Computed values

Calculations on orthorhombic Li2B2Se5 (#63) (temperature: 300) with r2SCAN meta-GGA yield a four-phonon scattering fraction for heat-carrying modes at 300 K from the Boltzmann transport equation with r2SCAN of 15 % and a MFP below which phonons contribute 50% of κ_lat at 300 K (r²SCAN, BTE) of 19.5 nm. With r2SCAN meta-GGA, we obtain for CsRb2LuF6 (P21/c) a formation energy of -3.5 eV atom⁻¹. Calculations on cubic RbBF4 (#216) with r2SCAN+rVV10 yield a cell volume per atom of 16 A^3/atom. In experiments on RbBF4 (Pnma), the volume is 15.61 Å³/atom (diffraction). With r2SCAN+rVV10, we obtain for wurtz-kesterite Li2ZnSnS4 a calculated bandgap energy of 2.7 eV. Experiment gives it a band gap of 2.87 eV (powder, diffuse reflectance). With PBE0, we obtain for orthorhombic ScTaO3F2 (#32) a net spin moment of 0.0 μ_B/atom. With r2SCAN+rVV10, we obtain for orthorhombic Li2Rh3B2 (#55) a net spin moment of 0.0 μ_B/atom. Calculations on rhombohedral MgZrO3 (#161) (temperature: 300) with r2SCAN meta-GGA yield a κ_L along the highest-κ direction at 300 K (r2SCAN, BTE) of 11.29 W/m-K, a direction-averaged phonon thermal conductivity of the isotopically pure crystal at 300 K from the Boltzmann transport equation with r2SCAN of 10.80 W/m-K, a four-phonon scattering fraction for heat-carrying modes at 300 K from the Boltzmann transport equation with r2SCAN of 4 % and a MFP below which phonons contribute 50% of κ_lat at 300 K (r²SCAN, BTE) of 50.7 nm. Calculations on orthorhombic LuHgSeI (#63) (gap: HSE06, wavelength: 589, thickness: 500) with r2SCAN+D4 yield a calculated E_P at the smallest direct gap of 0.00 eV. With HSE06 hybrid DFT, we obtain for cubic FrMgF3 (#221) a calculated E_g^dir of 7.89 eV, a calculated density of 6.46 g/cm3 and an energy above the lowest-energy combination of other phases of 112 meV/atom. Calculations on cubic BaMgTa2O6 (#225) (wavelength: 633, thickness: 200) with GGA-PBEsol yield an a* (CIE 1976 L*a*b*) of 18, a b* value of 104.0, a CIELAB chroma C*_ab of 106.0, a planar-surface α_s of 31 %, a visible light transmittance of a film 200 nm thick of 9 % and a hyperbolic window width ΔE of 0.00 eV. With DD-r2SCANH with spin-orbit coupling, we obtain for α-CdSO4 (#31) an offset of the lowest direct gap above the band gap computed with DD-r²SCANH of 0.37 eV. With r2SCAN+rVV10, we obtain for CuSnCl3 (R3c) a calculated bandgap energy of 2.3 eV. Calculations on rhombohedral La4Hf3O12 (#148) with r2SCAN meta-GGA yield a cell volume per atom of 14 A^3/atom. Calculations on Nb2S3Cl4 (P1) with r2SCAN, static, by perturbation theory yield a powder average of the second-order non-linear coefficient d at zero frequency of 9.25 pm/V and a largest static nonlinear optical coefficient d for parallel polarisations of 13.53 pm/V. Calculations on rhombohedral Cs6TlPb8 (#148) with r2SCAN meta-GGA yield a calculated density of 5.82 g/cm3, an energy above the lowest-energy combination of other phases of 43 meV/atom, a cohesive energy of the solid of 2.23 eV atom⁻¹ and a DOS(E_F) of 0.11 per eV per atom. Calculations on tetragonal ThIr2Ge2 (#129) with linear response in r2SCAN yield an electron-phonon coupling constant λ of 0.84. With r2SCAN meta-GGA, we obtain for tetragonal Hf4ON4 (#87) (wavelength: 633, thickness: 10) a polarization contrast in reflectance at 633 nm of 45 points. With GGA-PBEsol, we obtain for tetragonal HfBi (#129) a calculated density of 13.02 g/cm3 and a DOS(E_F) of 0.56 per eV per atom. With r2SCAN+rVV10, we obtain for trigonal Al2GeS4 (#164) a calculated density of 2.85 g/cm3, an energy above the lowest-energy combination of other phases of 106 meV/atom and a cohesive energy of the solid of 4.29 eV atom⁻¹. With GGA-PBEsol, we obtain for tetragonal Li2PdGe2 (#141) a resistivity of a square wire of width 8 nm at 300 K of 25.9 μΩ·cm. Calculations on Ti3O4F2 (P4/mmm) (wavelength: 633, thickness: 10) with GGA-PBEsol yield a b* value of 32, a CIELAB chroma C*_ab of 47, a planar-surface α_s of 50 %, a visible light transmittance of a film 10 nm thick of 89 %, a hyperbolic window width ΔE of 0.68 eV and a polarization contrast in reflectance at 633 nm of 47 points. Calculations on orthorhombic KSb (#19) with r2SCAN+rVV10 yield a formation energy of -0.6 eV atom⁻¹. In experiments on KSb (P21/c), the formation enthalpy is -83 kJ/mol (298 K, thermochemical tables). With r2SCAN+rVV10, we obtain for orthorhombic KZnScSe3 (#63) (remark: without LO-TO splitting) a highest phonon wavenumber at q = 0 (without LO–TO splitting) of 274 cm-1. Calculations on trigonal Ba3O2(CN2) (#164) with HSE06+D3 yield a calculated E_g^dir of 3.72 eV, a calculated density of 5.07 g/cm3 and an energy above the lowest-energy combination of other phases of 37 meV/atom. With time-dependent LDA, we obtain for cotunnite-type SrCl2 a main EELS peak energy (TDDFT) of 27.2 eV. With r2SCAN meta-GGA, we obtain for BaZn2P2 (I4/mmm) a high-frequency dielectric constant of 10.63, a lowest optical phonon frequency ω_opt(Γ) of 66 cm-1 and a frequency of the highest optical mode at the Γ point (LO–TO splitting included) of 311 cm-1. Calculations on RhHg2 (Fm-3m) with GGA-PBEsol yield a logarithmically averaged phonon energy ħω_log of 7.9 meV, a λ⟨ω²⟩ of 28 meV² and a superconducting thermodynamic critical field B_c at T = 0 K of 0 mT. Calculations on monoclinic K2MoSe4 (#11) with r2SCAN+rVV10 yield a net spin moment of 0.0 μ_B/atom. Calculations on trigonal TlSb(AsO4)2 (#147) with HSE06 hybrid DFT yield a calculated bandgap energy of 3.6 eV. With a calculation of effective masses (r2SCAN on HSE06's structure, without spin-orbit coupling), we obtain for Tl3AsO4 (Imm2) an average effective mass of holes of 2.39 m0, a m*_DOS,e of 1.04 m0, an effective electron mass m_n* in the direction of lowest mass of 0.39 m0, an electron effective mass in the heaviest direction of 0.45 m0, an interband spacing to the next-higher band at the electron band edge of 1.77 eV and a hole DOS mass of 6.30 m0. Calculations on orthorhombic BaPb2AuO6 (#65) (wavelength: 633, thickness: 200) with PBEsol, for the best-conducting or the mean polarisation yield a lowest plasmon energy for the most conductive or the average polarisation of 1.15 eV and a ħω at interband Im ε = 1 (best-conducting or mean polarization) of 0.33 eV. With HSE06+D3, we obtain for matlockite-type PbBrF a formation energy of -1.7 eV atom⁻¹.